First-principles data

| Crystal | Space group | System | Theory | Result | measured |
|---|---|---|---|---|---|
| YBiTe3 | R-3m | - | r2SCAN+rVV10 | net moment 0.00 μB/atom | - |
| Ti3TaS4 | P-6m2 | - | r²SCAN | logarithmic mean energy of the phonons that couple 27.5 meV; product of λ and the phonons' mean square energy in r2SCAN 240 meV² | - |
| ZrTeSe | P3m1 | - | r2SCAN+D4 | volume 28.9 Å³/atom | - |
| clinopyroxene-type LiVO3 | - | - | HSE | calculated least direct gap 4.74 eV | band gap = 3.1 eV (powder, 295 K, diffuse reflectance) |
| Ba2La2MgTi3O12 | R-3m | - | r²SCAN | energy of formation -3.46 eV/atom | - |
| Ca2HBr2F | P-4m2 | - | r2SCAN+rVV10 | density 3.68 g/cm³; energy above competing phases 7 meV/atom; cohesive energy 4.20 eV/atom | - |
| Lu5Mo2O12 | C2 | - | r2SCAN+U | volume 12.6 Å³/atom | - |
| Zn2AuInTe4 | I-4 | - | phonons at Γ and the response to a field (r2SCAN) | static permittivity, as AMSET was given it 13.8; polar phonon's effective energy 18 meV | - |
| Fe2Ga2As2O9 | Pbam | - | r2SCAN+U | energy of formation -1.73 eV/atom | - |
| Sn5As2Te2(01-12) surface | P-3m1 | - | r2SCAN+rVV10 | surface energy 0.40 J/m2 | - |
| CaMgTe2 | P-3m1 | - | G0W0 with spin-orbit coupling | calculated band gap 2.67 eV | - |
| Sc2S3 | Fddd | start: r²SCAN | G₀W₀@r2SCAN | least direct gap by G0W0 from r2SCAN 2.45 eV; excess of the least direct gap over the band gap by G0W0 from r2SCAN 0.03 eV | band gap = 2.8 eV |